Computed values

Pb2GeSiO8 in P3m1 was studied in DFT (PBEsol), where its density equals 3.616 g/cm³, its mean distance to the nearest neighbour equals 1.800 Å, its lattice constant a equals 5.659 Å, its lattice constant c equals 10.65 Å and its mean distance from the Pb site to its 4 nearest neighbours equals 2.004 Å. When Mg2FeH6 (Fm-3m) is measured, the formation enthalpy is -232 kJ/mol (from the van 't Hoff equation). Within MACE-MPA-0 (machine-learned potential), magnesium iron hexahydride in Fm-3m is found to have an energy of formation of -0.37 eV per atom. Ge3SiO8 in P2/m was studied in rigid-ion Morse (force field), where its volume equals 9.1 Å³ per atom. Within DFT-LDA, zinc-blende BeS in F-43m is found to have a mean electron mass of 0.36 electron masses. Experimentally, unstrained Te (P3121) has a band gap of 0.34 eV (300 K). trigonal Te in P3121 (+1.5% shear strain between [1-100] and [11-20]) was studied in r2SCAN+D4, where its calculated band gap equals 0.34 eV. As measured, Si0.75Ge0.25 (diamond-type random alloy, Fd-3m) has a highest zone-centre phonon of 502 cm⁻¹ (film, 300 K, Raman scattering). Within SevenNet-0 (machine-learned potential), GeSi3 in P3m1 (+1% equibiaxial strain in (10-10)) (remark: without LO-TO splitting) is found to have a top optical phonon of 390 cm⁻¹. An isolated sheet of HfZrS4 was studied in SCAN, where its calculated band gap equals 1.42 eV. Within PW91, Hg5S3Se2 in R3m is found to have a calculated band gap of 0.00 eV. SnGeO4 in P-421m was studied in DFT (PBE), where its hole mass (harmonic mean over directions) equals 1.513 m_e. Sc2Ru3Ni3C2 in P-4m2 was studied in MACE-MPA-0 (machine-learned potential), where its lowest optical phonon at the zone centre (negative if imaginary) equals -41.02 cm⁻¹. In the lab, TaC (Fm-3m) at ambient pressure shows a bulk modulus of 344 GPa (room-temperature experiment of Brown et al. 1966). rock-salt tantalum monocarbide in Fm-3m (at 3 gigapascals) was studied in SevenNet-0 (machine-learned potential), where its bulk modulus equals 329 GPa. An isolated sheet of TaMoSe3Te was studied in rSCAN, where its density of states within about 0.2 eV of the Fermi level equals 0.480 states/eV per atom. Ba2SnPbO6 in P4/mmm (at 4 GPa) was studied in SevenNet-0 (machine-learned potential), where its volume equals 15.1 Å³ per atom. barium hexafluorogermanate in R-3m (+2.4% (0001) biaxial strain, out-of-plane dimension fixed) was studied in MACE-MPA-0 (machine-learned potential), where its energy relative to the unstrained cell equals 4.990 meV/atom and its mean in-plane stress, positive in tension equals 2.069 GPa. In experiments on K (Im-3m) at ambient pressure, the density is 860 kg/m³ (at STP). In experiments on K (bcc, Im-3m) at ambient pressure, a = 5.31 Å (293 K). Within DFT (PBE), body-centered cubic potassium metal (at 2 gigapascals) is found to have a lattice constant a of 4.764 Å, a density of 1.201 g/cm³, a mean distance to the nearest neighbour of 4.126 Å, a shortest distance from K to its first shell of neighbours of 4.126 Å, a longest distance from K to its first shell of neighbours of 4.126 Å and a change in volume of -26.67 %. Within DFT (PBEsol), CuAu2Sb2 in I4/mmm (same cell size and shape as LiAu2Sb2) is found to have a density of states within about 0.2 eV of the Fermi level of 0.452 states/eV per atom.